DFT results

Within RPBE, MgZn2O3 (P3m1) is found to have a calculated minimum vertical band gap of 1.469 eV. In experiments on MgZn2O3 (alloy, P63mc), the band gap is 3.99 eV (film, optical transmission).
tetragonal rutile SnO₂ (under an applied pressure of 8 GPa) was studied in PBE0@PBE, where its calculated minimum vertical band gap equals 3.891 eV. As measured, SnO2 (P42/mnm) has a band gap of 3.6 eV (n-type).
Within HSE06@PBE, Cd2SnGeO6 (R3) (+1% biaxial strain in the (0001) plane, other dimensions held) is found to have a calculated minimum vertical band gap of 1.891 eV.
Si2GeO6 (C2) (+2.25% biaxial strain in the (001) plane) was studied in GGA-PBEsol, where its calculated minimum vertical band gap equals 4.632 eV.
Within GLLB-SC, PbTiO₂S (P4/mmm) is found to have a calculated minimum vertical band gap of 0.665 eV.
Within LDA, Cs₂Ag₂TiSe₄ (P4₂/mcm) (fixed Cs₂Ag₂TiS₄ cell) is found to have a calculated minimum vertical band gap of 1.494 eV.
Within PW91, LaScO₃ (I4/mcm) is found to have a calculated minimum vertical band gap of 3.307 eV. In the lab, LaScO3 (Pnma) shows a band gap of 6.0 eV (onset of optical conductivity).
Within GW (G0W0 from PBE), wurtzite GaN (P6₃mc) (+0.75% (0001) biaxial strain) is found to have a calculated minimum vertical band gap of 3.017 eV. In experiments on unstrained GaN (P63mc), the band gap is 3.4 eV (bulk).
TiO₂ (P3₂21) was studied in HSE06, where its calculated minimum vertical band gap equals 4.992 eV. In experiments on TiO2 (anatase, I41/amd), the smallest direct gap is 3.5 eV.
zinc-blende InP (F-43m) (+2.4% uniaxial strain along [001], other dimensions held) was studied in PBE0, where its calculated minimum vertical band gap equals 1.806 eV. In experiments on unstrained InP (zinc blende, F-43m), the band gap is 1.34 eV (300 K).
Within r2SCAN0, KNaI₂ (R3̄m) (+3% (0001) biaxial strain, out-of-plane dimension fixed) is found to have a calculated minimum vertical band gap of 5.702 eV.
hexagonal La₂O₃ (P3̄m1) (+2% [0001] uniaxial strain) was studied in GW (G0W0 from PBEsol), where its calculated minimum vertical band gap equals 5.617 eV. Experiment gives La2O3 (C-form, Ia-3) an optical gap of 5.6 eV (film, onset of strong absorption, UV absorption edge).
cubic CsSnBr₃ was studied in GW (G0W0 from PBE), where its calculated minimum vertical band gap equals 1.176 eV.
Within HSE06@PBE, CdZnCl₄ (C2/m) (shear strain of +4.5% between the [010] and [001] directions) is found to have a calculated minimum vertical band gap of 5.152 eV.
Within r²SCAN, P₂MoO₈ (Pnnm) is found to have a calculated minimum vertical band gap of 1.302 eV.
Rb₂MgZnF₆ (P4/mmm) (+1.5% (001) biaxial strain, out-of-plane dimension fixed) was studied in PBE+D4, where its calculated minimum vertical band gap equals 5.848 eV.
Within HSE06, Rb₂IBr (P4/mmm) (fixed Cs₂IBr cell) is found to have a calculated minimum vertical band gap of 4.158 eV.
Cu2InScO4 (P-3m1) was studied in GW (G0W0 from PBEsol), where its calculated minimum vertical band gap equals 1.996 eV.
Within GGA-PBE, ScInAlN₃ (P3m1) (fixed ScInGaN₃ cell) is found to have a calculated minimum vertical band gap of 2.304 eV.
In₄AlBN₆ (P3m1) (under an applied pressure of 8 GPa) was studied in GGA-PBE, where its calculated minimum vertical band gap equals 0.216 eV.
Ba₂BiTaO₆ (Pmm2) (+3% (100) biaxial strain) was studied in HSE06@PBE, where its calculated minimum vertical band gap equals 3.227 eV. As measured, Ba2BiTaO6 (R-3) has a band gap of 3.2 eV (film, 40 nm, optical absorption).
An ultrathin sheet of PbCdBr₄ was studied in GGA-PBEsol, where its calculated minimum vertical band gap equals 3.409 eV.
Within GGA-PBE, PbHgSSe (P3m1) (on the lattice of CdHgSSe) is found to have a calculated minimum vertical band gap of 0.908 eV.
Within HSE06, InAlSb₂ (P3m1) (-1.2% (0001) biaxial strain) is found to have a calculated minimum vertical band gap of 0.786 eV.